First-principles data

- ordered Sr0.5Ca0.5H2 (010) [Pmc21], slab thickness = 6.9 Å: HSE06+D3(BJ) calculated lowest direct bandgap 3.641 eV
- ordered PbS0.5Se0.5 [R-3m]: HSE calculated lowest direct bandgap 0.721 eV; vs observed: PbS0.5Se0.5 (alloy, Fm-3m): band gap = 0.33 eV (300 K)
- ordered Sn0.5Si0.5O2 [Cmmm]: HSE06@PBE calculated lowest direct bandgap 4.126 eV
- wurtzite InSb (11-20), slab thickness = 9.4 Å: GGA-PBE calculated lowest direct bandgap 0.941 eV; vs observed: bulk InSb (zincblende, F-43m): band gap = 0.17 eV (300 K)